{"formula": "wurtzite ZnSe", "sg": "P63mc", "xc": "PET-MAD-S 1.6 (machine-learned potential)", "atomic volume [Å³/atom]": 23, "expt.": "volume 22.39 Å³/atom (diffraction)"}